At the PET-OMat-S (machine-learned potential) level, LaSc$_{2}$Ga$_{2}$ intermetallic in #139 (remark: without LO-TO splitting) shows a highest Γ-point phonon frequency of 227 cm^-1. At the SevenNet-l3i5 (machine-learned potential) level, Pd5Ge7 in I4mm (remark: without LO-TO splitting) shows a highest Γ-point phonon frequency of 237 cm^-1. According to GGA-PBEsol, RbLiSnCl6 in P312 (-0.8% biaxial strain in the (0001) plane) (remark: without LO-TO splitting) has a highest Γ-point phonon frequency of 320 cm^-1. At the GGA-PBEsol level, Pr$_{2}$Ti$_{2}$O$_{5}$S$_{2}$ in #139 (remark: without LO-TO splitting) shows a highest Γ-point phonon frequency of 750 cm^-1. According to HSE, ordered Sn$_{0.5}$Ge$_{0.25}$Si$_{0.25}$ in #5 (remark: without LO-TO splitting) has a highest Γ-point phonon frequency of 441 cm^-1. According to vdW-DF3-opt2, tellurium disulfide (TeS$_{2}$) in #166 (-3% biaxial strain in the (0001) plane) (remark: without LO-TO splitting) has a highest Γ-point phonon frequency of 319 cm^-1. At the HSE06+D3(BJ) level, In$_{2}$Si$_{4}$O$_{11}$ in #2 (remark: without LO-TO splitting) shows a highest Γ-point phonon frequency of 1088 cm^-1. At the HSE level, zinc oxide (ZnO) (-3% biaxial strain in the (10-10) plane, other dimensions held) (remark: without LO-TO splitting) shows a highest Γ-point phonon frequency of 587 cm^-1. As measured, ZnO (P63mc) has a highest zone-centre phonon of 552 cm⁻¹ (the silent B1 mode, at 10 K, by inelastic neutron scattering, on a single crystal). According to GFN1-xTB (tight binding), Be4Te3Se in Amm2 (+3% biaxial strain in the (010) plane) (remark: without LO-TO splitting) has a highest Γ-point phonon frequency of 669 cm^-1. At the GGA-PBEsol level, Cd$_{3}$ZnSTe$_{3}$ in #160 (-3% biaxial strain in the (11-20) plane) (remark: without LO-TO splitting) shows a highest Γ-point phonon frequency of 279 cm^-1. According to r²SCAN, chromium diarsenide (CrAs$_{2}$) in #12 (+1.5% uniaxial strain along [001]) (remark: without LO-TO splitting) has a highest Γ-point phonon frequency of 357 cm^-1. At the GGA-PBEsol level, the lithium aluminum fluoride Li$_{2}$AlF$_{5}$ in #123 (remark: without LO-TO splitting) shows a highest Γ-point phonon frequency of 806 cm^-1. At the HSE level, Ti$_{3}$Ru intermetallic in #71 (on the lattice of Zr3Ru) (remark: without LO-TO splitting) shows a highest Γ-point phonon frequency of 181 cm^-1. At the EAM (force field) level, TaNi intermetallic in #129 (remark: without LO-TO splitting) shows a highest Γ-point phonon frequency of 232 cm^-1. At the GGA-PBEsol level, Ti$_{5}$MoCo$_{4}$ intermetallic in #123 (+1.5% biaxial strain in the (110) plane, other dimensions held) (remark: without LO-TO splitting) shows a highest Γ-point phonon frequency of 324 cm^-1. According to HSE12, the strontium palladium zinc nitride Sr$_{2}$PdZnN in #123 (remark: without LO-TO splitting) has a highest Γ-point phonon frequency of 618 cm^-1.